Calculated properties

When La4Se3S2O2 (Amm2) is calculated with MACE-MPA-0 (machine-learned potential), the cell volume per atom is 25 A^3/atom. We ran Tersoff (force field) on 4H-SiC (at 2.5 GPa) and found that its cell volume per atom is 10 A^3/atom. Experimentally, SiC (R3m) at ambient pressure has a volume of 10.35 Å³/atom (diffraction).